Relaxed structures from a DFT study of Ba on W's site in WSe2 (P63/mmc)

They can include metastable forms and reference structures, such as a clean host or a free molecule. Learned potentials proposed many of the starting structures, and made any amorphous part.

A periodic cell (BaSe36W17, charge -1, net moment 1 μB), relaxed in DD-RSH-CAM:
54
Lattice="9.9001 0 0 4.95 8.5737 0 0 0 13.1509" pbc="T T T"
Se 1.994 0.77 1.465
Se 7.964 0.787 1.484
Se 4.982 0.929 1.533
Se 9.916 4.208 1.467
Se 11.538 6.713 1.547
Se 8.307 6.701 1.612
Se 3.227 3.771 1.685
Se 6.643 3.798 1.69
Se 4.956 6.698 1.691
Ba 9.935 1.93 3.209
W 3.483 1.806 3.301
W 6.453 1.822 3.299
W 4.92 4.734 3.298
W 8.268 4.9 3.296
W 11.551 4.96 3.301
W 13.059 7.542 3.296
W 6.728 7.565 3.29
W 9.94 7.651 3.298
Se 3.233 3.774 4.912
Se 6.643 3.798 4.903
Se 4.96 6.701 4.899
Se 8.301 6.703 4.984
Se 1.94 0.802 5.075
Se 8.02 0.819 5.06
Se 4.983 0.926 5.065
Se 9.915 4.141 5.084
Se 11.541 6.715 5.052
Se 3.313 1.913 8.209
Se 6.613 1.913 8.207
Se 9.912 1.912 8.202
Se 4.961 4.77 8.198
Se 8.258 4.769 8.207
Se 11.564 4.77 8.207
Se 6.608 7.626 8.208
Se 9.91 7.628 8.21
Se 13.214 7.629 8.206
W 1.666 0.964 9.862
W 4.967 0.966 9.862
W 8.269 0.965 9.861
W 3.321 3.824 9.86
W 6.61 3.823 9.86
W 9.917 3.822 9.861
W 4.965 6.673 9.86
W 8.263 6.678 9.861
W 11.569 6.68 9.86
Se 3.313 1.914 11.515
Se 6.613 1.914 11.515
Se 9.912 1.913 11.521
Se 4.962 4.769 11.523
Se 8.256 4.768 11.513
Se 11.566 4.77 11.512
Se 6.608 7.623 11.514
Se 9.911 7.625 11.513
Se 13.214 7.626 11.514

A periodic cell (BaSe36W17, charge -3, net moment 1 μB), relaxed in DD-RSH-CAM:
54
Lattice="9.9001 0 0 4.95 8.5737 0 0 0 13.1509" pbc="T T T"
Se 1.916 0.792 1.47
Se 8.016 0.821 1.48
Se 4.974 0.924 1.543
Se 9.891 4.135 1.471
Se 8.27 6.69 1.613
Se 11.535 6.716 1.555
Se 3.227 3.772 1.688
Se 6.608 3.802 1.669
Se 4.944 6.678 1.67
W 3.429 1.776 3.283
W 6.479 1.838 3.282
Ba 9.918 1.921 3.313
W 4.921 4.745 3.283
W 8.248 4.864 3.284
W 11.499 4.938 3.283
W 6.674 7.569 3.287
W 9.921 7.642 3.283
W 13.093 7.554 3.286
Se 3.226 3.772 4.878
Se 6.608 3.801 4.895
Se 4.943 6.675 4.903
Se 4.975 0.923 5.021
Se 8.272 6.689 4.954
Se 11.533 6.714 5.012
Se 1.935 0.781 5.115
Se 7.999 0.809 5.104
Se 9.891 4.156 5.116
Se 3.301 1.905 8.202
Se 6.6 1.904 8.201
Se 9.901 1.904 8.196
Se 4.948 4.761 8.192
Se 8.243 4.76 8.201
Se 11.552 4.762 8.2
Se 6.595 7.616 8.202
Se 9.897 7.619 8.202
Se 13.202 7.621 8.198
W 1.655 0.955 9.858
W 4.955 0.956 9.86
W 8.257 0.957 9.858
W 3.309 3.815 9.859
W 6.596 3.814 9.859
W 9.904 3.815 9.858
W 4.951 6.664 9.859
W 8.25 6.669 9.858
W 11.556 6.671 9.857
Se 3.3 1.904 11.518
Se 6.602 1.903 11.519
Se 9.901 1.905 11.52
Se 4.949 4.76 11.526
Se 8.245 4.76 11.514
Se 11.552 4.762 11.514
Se 6.595 7.616 11.516
Se 9.899 7.617 11.514
Se 13.201 7.62 11.516

A periodic cell (BaSe36W17, net moment 2 μB), relaxed in DD-RSH-CAM:
54
Lattice="9.9001 0 0 4.95 8.5737 0 0 0 13.1509" pbc="T T T"
Se 2.096 0.674 1.435
Se 7.858 0.721 1.446
Se 9.888 4.357 1.434
Se 4.978 0.924 1.542
Se 8.302 6.707 1.592
Se 11.533 6.719 1.552
Se 3.204 3.754 1.696
Se 6.618 3.787 1.696
Se 4.938 6.673 1.703
Ba 9.932 1.935 2.884
W 3.471 1.782 3.323
W 6.451 1.82 3.317
W 4.906 4.717 3.319
W 8.233 4.895 3.302
W 11.533 4.962 3.318
W 6.701 7.54 3.303
W 13.065 7.535 3.315
W 9.926 7.643 3.305
Se 3.213 3.763 4.928
Se 6.628 3.792 4.925
Se 4.946 6.68 4.924
Se 1.827 0.846 4.991
Se 8.121 0.873 4.971
Se 9.898 4.032 4.998
Se 8.288 6.695 5.007
Se 4.98 0.911 5.082
Se 11.53 6.717 5.069
Se 3.298 1.903 8.196
Se 6.602 1.903 8.196
Se 9.899 1.904 8.195
Se 4.947 4.76 8.186
Se 8.247 4.759 8.196
Se 11.548 4.76 8.196
Se 6.596 7.62 8.196
Se 9.898 7.619 8.199
Se 13.2 7.622 8.195
W 4.956 0.957 9.849
W 3.308 3.815 9.847
W 6.598 3.815 9.847
W 4.953 6.665 9.846
W 8.252 6.67 9.848
W 11.556 6.672 9.848
W 1.653 0.957 9.852
W 8.257 0.958 9.852
W 9.904 3.814 9.852
Se 3.302 1.906 11.5
Se 6.598 1.907 11.501
Se 9.9 1.905 11.511
Se 4.947 4.76 11.507
Se 8.241 4.761 11.498
Se 11.555 4.763 11.498
Se 6.594 7.612 11.499
Se 9.899 7.617 11.5
Se 13.202 7.615 11.499

A periodic cell (BaSe36W17, charge -1, net moment 3 μB), relaxed in DD-RSH-CAM:
54
Lattice="9.9001 0 0 4.95 8.5737 0 0 0 13.1509" pbc="T T T"
Se 1.937 0.793 1.479
Se 7.972 0.8 1.477
Se 9.901 4.152 1.489
Se 4.954 0.93 1.566
Se 8.279 6.701 1.594
Se 11.535 6.705 1.573
Se 3.27 3.795 1.668
Se 6.626 3.799 1.661
Se 4.949 6.705 1.674
W 3.404 1.819 3.285
W 6.489 1.83 3.275
Ba 9.887 1.896 3.282
W 4.945 4.76 3.285
W 8.259 4.882 3.28
W 11.528 4.895 3.283
W 6.708 7.568 3.29
W 9.91 7.631 3.284
W 13.08 7.561 3.294
Se 3.27 3.795 4.901
Se 6.63 3.793 4.896
Se 4.952 6.699 4.908
Se 4.97 0.927 4.999
Se 8.29 6.682 4.975
Se 11.528 6.688 4.999
Se 1.94 0.787 5.082
Se 7.978 0.791 5.092
Se 9.903 4.143 5.09
Se 3.301 1.906 8.207
Se 6.599 1.906 8.207
Se 9.9 1.905 8.201
Se 4.949 4.762 8.198
Se 8.245 4.762 8.206
Se 11.552 4.763 8.205
Se 6.597 7.619 8.207
Se 9.898 7.62 8.206
Se 13.201 7.62 8.205
W 1.655 0.958 9.86
W 4.955 0.958 9.86
W 8.258 0.959 9.86
W 3.308 3.817 9.86
W 6.599 3.817 9.86
W 9.905 3.815 9.859
W 4.954 6.667 9.858
W 8.252 6.672 9.859
W 11.556 6.673 9.859
Se 3.3 1.906 11.514
Se 6.6 1.905 11.514
Se 9.9 1.906 11.518
Se 4.948 4.762 11.521
Se 8.246 4.762 11.512
Se 11.552 4.764 11.512
Se 6.596 7.618 11.513
Se 9.898 7.619 11.513
Se 13.201 7.619 11.511

A periodic cell (BaSe36W17, charge -1, net moment 1 μB), relaxed in DD-RSH-CAM with forces of up to 0.12 eV/Å left:
54
Lattice="9.9001 0 0 4.95 8.5737 0 0 0 13.1509" pbc="T T T"
Se 1.957 0.787 1.478
Se 7.977 0.796 1.494
Se 4.967 0.918 1.522
Se 9.91 4.166 1.479
Se 11.524 6.706 1.529
Se 8.293 6.693 1.597
Se 3.23 3.773 1.667
Se 6.633 3.793 1.682
Se 4.949 6.705 1.683
W 3.473 1.812 3.284
W 6.438 1.813 3.285
Ba 9.915 1.916 3.282
W 4.906 4.735 3.285
W 8.26 4.896 3.286
W 11.553 4.958 3.285
W 13.041 7.53 3.284
W 6.72 7.562 3.283
W 9.925 7.64 3.285
Se 3.23 3.772 4.902
Se 6.633 3.793 4.887
Se 4.949 6.705 4.886
Se 4.967 0.917 5.047
Se 8.291 6.696 4.972
Se 11.525 6.706 5.04
Se 1.956 0.787 5.088
Se 7.978 0.797 5.074
Se 9.909 4.164 5.091
Se 3.301 1.907 8.208
Se 6.599 1.906 8.206
Se 9.9 1.905 8.201
Se 4.949 4.763 8.198
Se 8.244 4.761 8.207
Se 11.551 4.763 8.207
Se 6.595 7.618 8.207
Se 9.897 7.621 8.209
Se 13.201 7.621 8.205
W 1.653 0.957 9.86
W 4.955 0.958 9.861
W 8.256 0.958 9.86
W 3.308 3.817 9.86
W 6.598 3.815 9.86
W 9.904 3.814 9.859
W 4.952 6.666 9.859
W 8.251 6.671 9.86
W 11.556 6.673 9.858
Se 3.3 1.906 11.513
Se 6.601 1.906 11.515
Se 9.899 1.905 11.518
Se 4.949 4.762 11.521
Se 8.245 4.761 11.511
Se 11.552 4.763 11.511
Se 6.596 7.617 11.512
Se 9.899 7.618 11.51
Se 13.201 7.62 11.513

A periodic cell (BaSe36W17, charge -2, net moment 2 μB), relaxed in DD-RSH-CAM:
54
Lattice="9.9001 0 0 4.95 8.5737 0 0 0 13.1509" pbc="T T T"
Se 1.933 0.789 1.478
Se 7.98 0.799 1.486
Se 9.9 4.144 1.485
Se 4.961 0.924 1.553
Se 8.29 6.693 1.586
Se 11.526 6.698 1.56
Se 3.256 3.787 1.682
Se 6.631 3.798 1.674
Se 4.952 6.702 1.672
W 3.426 1.81 3.284
W 6.473 1.837 3.285
Ba 9.907 1.91 3.284
W 4.944 4.76 3.285
W 8.255 4.901 3.287
W 11.529 4.919 3.286
W 13.081 7.545 3.284
W 6.719 7.555 3.282
W 9.911 7.632 3.285
Se 3.257 3.786 4.887
Se 6.63 3.797 4.896
Se 4.954 6.703 4.897
Se 4.961 0.923 5.016
Se 8.288 6.696 4.984
Se 11.528 6.697 5.01
Se 1.934 0.79 5.086
Se 7.981 0.798 5.083
Se 9.899 4.141 5.09
Se 3.301 1.906 8.206
Se 6.599 1.905 8.206
Se 9.901 1.905 8.202
Se 4.948 4.763 8.198
Se 8.245 4.762 8.205
Se 11.551 4.763 8.203
Se 6.596 7.62 8.207
Se 9.898 7.622 8.208
Se 13.201 7.622 8.204
W 1.654 0.957 9.86
W 4.954 0.959 9.861
W 8.256 0.958 9.859
W 3.307 3.816 9.859
W 6.598 3.816 9.859
W 9.904 3.816 9.858
W 4.952 6.666 9.859
W 8.25 6.67 9.859
W 11.556 6.671 9.858
Se 3.3 1.905 11.516
Se 6.601 1.904 11.515
Se 9.9 1.906 11.516
Se 4.949 4.761 11.521
Se 8.247 4.761 11.511
Se 11.552 4.763 11.512
Se 6.597 7.618 11.513
Se 9.9 7.618 11.511
Se 13.2 7.62 11.512

A periodic cell (BaSe36W17, charge +2), relaxed in HSE06 with forces of up to 0.12 eV/Å left:
54
Lattice="9.9001 0 0 4.95 8.5737 0 0 0 13.1509" pbc="T T T"
Se 2.232 0.645 1.451
Se 7.671 0.624 1.457
Se 9.926 4.46 1.464
Se 4.954 0.926 1.604
Se 11.523 6.699 1.607
Se 3.267 3.787 1.732
Se 8.295 6.695 1.657
Se 6.637 3.778 1.755
Se 4.942 6.719 1.758
Ba 9.889 1.882 2.514
W 3.439 1.834 3.377
W 6.441 1.825 3.38
W 4.928 4.744 3.372
W 8.251 4.9 3.357
W 11.564 4.916 3.368
W 13.047 7.524 3.376
W 6.725 7.551 3.357
W 9.908 7.63 3.356
Se 1.723 0.909 4.899
Se 8.179 0.909 4.886
Se 9.903 3.894 4.898
Se 3.249 3.783 4.982
Se 6.643 3.789 4.972
Se 4.952 6.711 4.97
Se 4.946 0.918 5.104
Se 8.288 6.687 5.065
Se 11.515 6.681 5.097
Se 3.294 1.899 8.198
Se 6.604 1.897 8.197
Se 9.899 1.905 8.205
Se 4.948 4.761 8.187
Se 8.257 4.756 8.193
Se 11.543 4.758 8.195
Se 6.601 7.63 8.197
Se 9.898 7.622 8.202
Se 13.196 7.626 8.195
W 1.653 0.958 9.842
W 4.956 0.961 9.831
W 8.259 0.955 9.839
W 3.309 3.816 9.825
W 6.603 3.814 9.823
W 9.905 3.818 9.839
W 4.955 6.673 9.822
W 8.256 6.669 9.827
W 11.553 6.67 9.828
Se 3.305 1.913 11.471
Se 6.597 1.911 11.467
Se 9.899 1.905 11.486
Se 4.951 4.763 11.466
Se 8.24 4.764 11.467
Se 11.557 4.766 11.467
Se 6.596 7.609 11.467
Se 9.898 7.617 11.469
Se 13.203 7.611 11.467

A periodic cell (BaSe36W17, charge +1, atomic moments summing to 0.8 μB), relaxed in HSE06:
54
Lattice="9.9001 0 0 4.95 8.5737 0 0 0 13.1509" pbc="T T T"
Se 7.719 0.647 1.438
Se 2.18 0.664 1.447
Se 9.92 4.419 1.453
Se 4.956 0.925 1.583
Se 8.302 6.698 1.616
Se 11.523 6.696 1.584
Se 3.26 3.785 1.714
Se 6.641 3.781 1.733
Se 4.944 6.717 1.738
Ba 9.883 1.897 2.653
W 3.454 1.835 3.345
W 6.431 1.821 3.35
W 4.928 4.743 3.349
W 8.245 4.921 3.324
W 11.572 4.927 3.34
W 6.739 7.536 3.322
W 13.041 7.515 3.348
W 9.91 7.627 3.33
Se 1.758 0.885 4.908
Se 8.13 0.88 4.905
Se 6.648 3.791 4.941
Se 9.899 3.94 4.914
Se 4.957 6.715 4.938
Se 3.253 3.783 4.957
Se 8.293 6.692 5.047
Se 4.941 0.912 5.084
Se 11.509 6.677 5.08
Se 3.296 1.902 8.209
Se 6.603 1.901 8.207
Se 9.9 1.904 8.213
Se 4.949 4.761 8.198
Se 8.253 4.758 8.207
Se 11.546 4.758 8.208
Se 6.6 7.625 8.208
Se 9.9 7.622 8.211
Se 13.199 7.624 8.206
W 4.956 0.959 9.846
W 3.309 3.816 9.843
W 6.601 3.815 9.841
W 4.955 6.668 9.84
W 8.255 6.671 9.843
W 11.556 6.671 9.844
W 1.653 0.958 9.854
W 8.257 0.957 9.852
W 9.905 3.814 9.853
Se 3.305 1.91 11.484
Se 6.596 1.91 11.483
Se 9.898 1.905 11.5
Se 4.951 4.762 11.486
Se 8.241 4.764 11.482
Se 11.557 4.764 11.482
Se 6.596 7.611 11.482
Se 9.9 7.618 11.484
Se 13.203 7.612 11.481

A periodic cell (BaSe36W17), relaxed in HSE06:
54
Lattice="9.9001 0 0 4.95 8.5737 0 0 0 13.1509" pbc="T T T"
Se 2.093 0.706 1.444
Se 7.81 0.703 1.444
Se 9.908 4.315 1.447
Se 4.956 0.922 1.575
Se 8.304 6.693 1.604
Se 11.519 6.689 1.585
Se 3.246 3.779 1.713
Se 6.644 3.784 1.724
Se 4.945 6.72 1.725
Ba 9.9 1.904 2.908
W 3.468 1.826 3.324
W 6.423 1.818 3.329
W 4.929 4.745 3.327
W 8.244 4.94 3.307
W 11.563 4.938 3.321
W 6.758 7.525 3.3
W 13.031 7.517 3.324
W 9.908 7.627 3.317
Se 3.248 3.781 4.926
Se 6.648 3.79 4.912
Se 4.956 6.721 4.906
Se 1.841 0.834 4.964
Se 8.055 0.839 4.958
Se 9.894 4.03 4.975
Se 8.297 6.694 5.037
Se 4.943 0.912 5.071
Se 11.508 6.679 5.063
Se 3.298 1.903 8.205
Se 6.601 1.903 8.203
Se 9.9 1.904 8.203
Se 4.949 4.762 8.194
Se 8.25 4.76 8.203
Se 11.548 4.76 8.203
Se 6.598 7.622 8.204
Se 9.9 7.622 8.208
Se 13.199 7.622 8.202
W 1.653 0.958 9.848
W 4.955 0.958 9.845
W 8.257 0.958 9.845
W 3.309 3.816 9.84
W 6.6 3.816 9.839
W 9.905 3.813 9.846
W 4.954 6.666 9.839
W 8.253 6.671 9.842
W 11.556 6.671 9.842
Se 3.302 1.908 11.482
Se 6.599 1.909 11.481
Se 9.898 1.905 11.491
Se 4.95 4.761 11.486
Se 8.242 4.762 11.479
Se 11.556 4.762 11.48
Se 6.596 7.613 11.48
Se 9.9 7.618 11.482
Se 13.203 7.615 11.48

A periodic cell (BaSe36W17, charge -1, atomic moments summing to 0.8 μB), relaxed in HSE06:
54
Lattice="9.9001 0 0 4.95 8.5737 0 0 0 13.1509" pbc="T T T"
Se 1.999 0.767 1.48
Se 7.958 0.783 1.5
Se 4.981 0.927 1.544
Se 9.916 4.214 1.483
Se 8.308 6.702 1.623
Se 11.537 6.714 1.558
Se 3.228 3.771 1.699
Se 6.641 3.799 1.702
Se 4.956 6.696 1.703
Ba 9.935 1.93 3.21
W 3.489 1.805 3.3
W 6.448 1.822 3.298
W 4.92 4.734 3.298
W 8.266 4.904 3.295
W 11.554 4.966 3.3
W 13.057 7.538 3.295
W 6.729 7.561 3.289
W 9.941 7.652 3.298
Se 3.233 3.774 4.897
Se 6.642 3.799 4.89
Se 4.96 6.699 4.886
Se 8.012 0.814 5.043
Se 8.302 6.704 4.972
Se 11.539 6.716 5.04
Se 1.946 0.799 5.059
Se 4.983 0.924 5.053
Se 9.915 4.149 5.067
Se 3.313 1.913 8.222
Se 6.613 1.913 8.221
Se 9.913 1.912 8.216
Se 4.961 4.77 8.212
Se 8.258 4.769 8.22
Se 11.564 4.77 8.22
Se 6.609 7.626 8.221
Se 9.91 7.628 8.223
Se 13.214 7.629 8.219
W 1.666 0.964 9.863
W 4.967 0.965 9.863
W 8.269 0.965 9.862
W 3.32 3.824 9.861
W 6.611 3.823 9.861
W 9.916 3.822 9.861
W 4.965 6.674 9.861
W 8.263 6.678 9.861
W 11.569 6.679 9.86
Se 3.313 1.914 11.502
Se 6.613 1.914 11.503
Se 9.912 1.913 11.508
Se 4.962 4.769 11.509
Se 8.257 4.769 11.501
Se 11.566 4.771 11.5
Se 6.609 7.624 11.502
Se 9.912 7.625 11.501
Se 13.214 7.626 11.502

A periodic cell (BaSe36W17, charge -2), relaxed in HSE06:
54
Lattice="9.9001 0 0 4.95 8.5737 0 0 0 13.1509" pbc="T T T"
Se 1.96 0.776 1.484
Se 8.004 0.81 1.505
Se 4.989 0.919 1.513
Se 9.905 4.185 1.481
Se 11.536 6.735 1.53
Se 8.285 6.699 1.639
Se 3.188 3.751 1.696
Se 6.621 3.797 1.696
Se 4.943 6.669 1.695
W 3.502 1.772 3.284
W 6.436 1.815 3.284
Ba 9.943 1.937 3.284
W 4.893 4.714 3.285
W 8.262 4.871 3.284
W 11.529 4.998 3.284
W 13.059 7.529 3.285
W 6.682 7.57 3.285
W 9.946 7.662 3.284
Se 3.187 3.751 4.873
Se 6.622 3.796 4.872
Se 4.944 6.669 4.876
Se 8.285 6.699 4.93
Se 11.537 6.733 5.039
Se 1.96 0.776 5.083
Se 8.004 0.809 5.063
Se 4.99 0.918 5.055
Se 9.905 4.184 5.089
Se 3.3 1.906 8.219
Se 6.6 1.905 8.217
Se 9.9 1.905 8.212
Se 4.948 4.762 8.208
Se 8.244 4.761 8.216
Se 11.552 4.763 8.217
Se 6.595 7.617 8.217
Se 9.896 7.62 8.219
Se 13.202 7.622 8.215
W 1.653 0.956 9.86
W 4.954 0.957 9.861
W 8.256 0.958 9.86
W 3.308 3.816 9.86
W 6.597 3.815 9.859
W 9.903 3.815 9.859
W 4.951 6.665 9.86
W 8.249 6.67 9.859
W 11.555 6.673 9.858
Se 3.3 1.906 11.503
Se 6.602 1.905 11.504
Se 9.9 1.906 11.507
Se 4.949 4.761 11.511
Se 8.244 4.761 11.501
Se 11.552 4.763 11.5
Se 6.595 7.617 11.503
Se 9.897 7.618 11.5
Se 13.201 7.62 11.502

A periodic cell (BaSe36W17, charge -3, atomic moments summing to 0.9 μB), relaxed in HSE06:
54
Lattice="9.9001 0 0 4.95 8.5737 0 0 0 13.1509" pbc="T T T"
Se 1.921 0.79 1.483
Se 8.01 0.817 1.494
Se 9.892 4.139 1.484
Se 4.974 0.923 1.556
Se 8.27 6.689 1.626
Se 11.534 6.716 1.567
Se 3.228 3.773 1.701
Se 6.607 3.803 1.681
Se 4.944 6.676 1.681
W 3.432 1.777 3.283
W 6.476 1.841 3.282
Ba 9.916 1.919 3.312
W 4.921 4.746 3.283
W 8.245 4.863 3.284
W 11.5 4.94 3.283
W 6.673 7.568 3.287
W 9.922 7.643 3.283
W 13.093 7.55 3.286
Se 3.227 3.772 4.865
Se 6.607 3.802 4.884
Se 4.943 6.673 4.892
Se 8.273 6.689 4.941
Se 4.975 0.922 5.008
Se 11.533 6.714 4.999
Se 1.94 0.779 5.102
Se 7.993 0.805 5.09
Se 9.892 4.16 5.102
Se 3.301 1.905 8.214
Se 6.6 1.904 8.213
Se 9.901 1.905 8.209
Se 4.949 4.761 8.205
Se 8.244 4.761 8.213
Se 11.552 4.762 8.212
Se 6.596 7.617 8.214
Se 9.898 7.62 8.214
Se 13.202 7.622 8.21
W 1.655 0.955 9.859
W 4.955 0.956 9.86
W 8.257 0.957 9.858
W 3.308 3.815 9.859
W 6.597 3.813 9.859
W 9.904 3.815 9.858
W 4.951 6.665 9.859
W 8.25 6.669 9.858
W 11.556 6.671 9.857
Se 3.3 1.904 11.506
Se 6.602 1.903 11.507
Se 9.901 1.905 11.508
Se 4.949 4.761 11.512
Se 8.246 4.76 11.502
Se 11.552 4.763 11.503
Se 6.596 7.617 11.504
Se 9.899 7.617 11.502
Se 13.201 7.62 11.504

A periodic cell (BaSe36W17, charge -4), relaxed in HSE06:
54
Lattice="9.9001 0 0 4.95 8.5737 0 0 0 13.1509" pbc="T T T"
Se 1.893 0.8 1.49
Se 7.978 0.799 1.482
Se 9.886 4.102 1.49
Se 4.943 0.925 1.594
Se 8.253 6.676 1.625
Se 11.522 6.684 1.601
Se 3.264 3.793 1.698
Se 6.6 3.802 1.676
Se 4.94 6.678 1.679
W 3.379 1.814 3.29
W 6.477 1.848 3.286
Ba 9.869 1.884 3.309
W 4.94 4.76 3.289
W 8.239 4.851 3.287
W 11.508 4.875 3.289
W 13.095 7.543 3.294
W 6.665 7.565 3.294
W 9.893 7.621 3.289
Se 3.265 3.792 4.881
Se 6.602 3.8 4.897
Se 4.94 6.673 4.908
Se 4.945 0.923 4.983
Se 8.255 6.673 4.953
Se 11.52 6.681 4.978
Se 1.907 0.79 5.106
Se 7.964 0.787 5.113
Se 9.888 4.118 5.101
Se 3.302 1.906 8.221
Se 6.6 1.906 8.221
Se 9.902 1.907 8.219
Se 4.95 4.763 8.213
Se 8.244 4.763 8.22
Se 11.553 4.764 8.218
Se 6.596 7.619 8.22
Se 9.899 7.621 8.222
Se 13.202 7.623 8.218
W 1.657 0.955 9.869
W 4.955 0.961 9.87
W 8.256 0.958 9.869
W 3.308 3.816 9.87
W 6.599 3.815 9.87
W 9.905 3.819 9.869
W 4.953 6.667 9.869
W 8.249 6.67 9.869
W 11.559 6.671 9.868
Se 3.301 1.906 11.52
Se 6.603 1.904 11.521
Se 9.902 1.907 11.518
Se 4.95 4.763 11.526
Se 8.246 4.762 11.517
Se 11.552 4.764 11.517
Se 6.597 7.618 11.518
Se 9.9 7.619 11.515
Se 13.201 7.621 11.517

A periodic cell (BaSe36W17, charge -2, atomic moments summing to 1.7 μB), relaxed in HSE06:
54
Lattice="9.9001 0 0 4.95 8.5737 0 0 0 13.1509" pbc="T T T"
Se 1.94 0.786 1.486
Se 7.972 0.794 1.495
Se 9.9 4.151 1.489
Se 4.959 0.925 1.569
Se 8.288 6.692 1.598
Se 11.526 6.696 1.576
Se 3.262 3.79 1.693
Se 6.629 3.799 1.683
Se 4.952 6.7 1.681
W 3.426 1.813 3.284
W 6.473 1.836 3.285
Ba 9.906 1.909 3.284
W 4.947 4.762 3.284
W 8.252 4.901 3.286
W 11.531 4.917 3.285
W 13.08 7.546 3.284
W 6.717 7.552 3.283
W 9.911 7.632 3.284
Se 3.262 3.79 4.876
Se 6.628 3.798 4.886
Se 4.953 6.701 4.888
Se 4.959 0.923 4.999
Se 8.287 6.693 4.971
Se 11.528 6.695 4.994
Se 1.941 0.786 5.079
Se 7.972 0.794 5.073
Se 9.9 4.149 5.082
Se 3.301 1.907 8.217
Se 6.599 1.906 8.217
Se 9.9 1.905 8.212
Se 4.949 4.763 8.21
Se 8.246 4.762 8.217
Se 11.552 4.763 8.215
Se 6.597 7.619 8.218
Se 9.898 7.622 8.218
Se 13.201 7.621 8.216
W 1.654 0.957 9.86
W 4.954 0.958 9.861
W 8.256 0.958 9.86
W 3.307 3.816 9.86
W 6.599 3.816 9.86
W 9.904 3.815 9.859
W 4.953 6.667 9.859
W 8.251 6.671 9.859
W 11.556 6.671 9.858
Se 3.3 1.906 11.504
Se 6.601 1.906 11.504
Se 9.9 1.906 11.507
Se 4.949 4.762 11.509
Se 8.246 4.761 11.501
Se 11.552 4.763 11.502
Se 6.597 7.618 11.502
Se 9.9 7.619 11.501
Se 13.201 7.62 11.502

A periodic cell (BaSe36W17, atomic moments summing to 1.6 μB), relaxed in HSE06:
54
Lattice="9.9001 0 0 4.95 8.5737 0 0 0 13.1509" pbc="T T T"
Se 2.1 0.673 1.45
Se 9.888 4.361 1.449
Se 7.853 0.718 1.46
Se 4.978 0.923 1.553
Se 8.302 6.707 1.604
Se 11.533 6.72 1.564
Se 3.205 3.754 1.71
Se 6.617 3.787 1.708
Se 4.938 6.671 1.714
Ba 9.93 1.934 2.886
W 3.476 1.78 3.321
W 6.448 1.819 3.315
W 4.906 4.717 3.317
W 8.231 4.898 3.301
W 11.534 4.968 3.316
W 6.702 7.536 3.303
W 13.063 7.532 3.313
W 9.927 7.644 3.304
Se 3.213 3.762 4.912
Se 6.627 3.791 4.911
Se 4.945 6.678 4.91
Se 1.833 0.842 4.974
Se 8.114 0.868 4.955
Se 9.899 4.04 4.982
Se 8.289 6.695 4.994
Se 4.98 0.909 5.069
Se 11.528 6.718 5.056
Se 3.298 1.903 8.21
Se 6.602 1.903 8.21
Se 9.899 1.904 8.21
Se 4.947 4.76 8.201
Se 8.248 4.76 8.21
Se 11.548 4.761 8.21
Se 6.597 7.62 8.21
Se 9.898 7.619 8.213
Se 13.201 7.622 8.209
W 4.956 0.957 9.85
W 3.307 3.815 9.848
W 6.599 3.814 9.848
W 4.953 6.665 9.847
W 8.252 6.67 9.849
W 11.556 6.672 9.849
W 1.653 0.956 9.853
W 8.257 0.958 9.853
W 9.904 3.814 9.852
Se 3.302 1.906 11.488
Se 6.598 1.907 11.489
Se 9.9 1.905 11.498
Se 4.948 4.76 11.493
Se 8.242 4.761 11.486
Se 11.555 4.763 11.486
Se 6.595 7.613 11.487
Se 9.899 7.618 11.488
Se 13.202 7.615 11.487

A periodic cell (BaSe36W17, charge -1, atomic moments summing to 2.6 μB), relaxed in HSE06 with forces of up to 0.11 eV/Å left:
54
Lattice="9.9001 0 0 4.95 8.5737 0 0 0 13.1509" pbc="T T T"
Se 1.944 0.789 1.492
Se 7.965 0.795 1.489
Se 9.901 4.155 1.502
Se 4.954 0.928 1.579
Se 8.28 6.699 1.607
Se 11.534 6.703 1.586
Se 3.272 3.795 1.68
Se 6.626 3.799 1.674
Se 4.949 6.704 1.686
W 3.406 1.82 3.285
W 6.487 1.83 3.276
Ba 9.887 1.895 3.282
W 4.946 4.76 3.285
W 8.259 4.884 3.28
W 11.529 4.897 3.282
W 6.71 7.567 3.29
W 9.911 7.631 3.284
W 13.079 7.56 3.293
Se 3.271 3.796 4.888
Se 6.629 3.794 4.884
Se 4.952 6.699 4.895
Se 4.968 0.926 4.986
Se 8.289 6.684 4.962
Se 11.527 6.689 4.985
Se 1.943 0.786 5.069
Se 7.971 0.787 5.079
Se 9.904 4.15 5.076
Se 3.301 1.906 8.219
Se 6.6 1.906 8.22
Se 9.901 1.905 8.215
Se 4.949 4.762 8.213
Se 8.246 4.762 8.219
Se 11.552 4.763 8.218
Se 6.598 7.619 8.22
Se 9.898 7.62 8.22
Se 13.201 7.621 8.218
W 1.655 0.958 9.86
W 4.955 0.958 9.86
W 8.258 0.959 9.86
W 3.308 3.816 9.86
W 6.6 3.816 9.86
W 9.905 3.815 9.859
W 4.954 6.668 9.859
W 8.252 6.672 9.86
W 11.556 6.673 9.859
Se 3.301 1.906 11.502
Se 6.6 1.906 11.502
Se 9.9 1.906 11.505
Se 4.949 4.763 11.507
Se 8.247 4.763 11.499
Se 11.552 4.764 11.5
Se 6.597 7.618 11.5
Se 9.899 7.62 11.5
Se 13.202 7.62 11.5
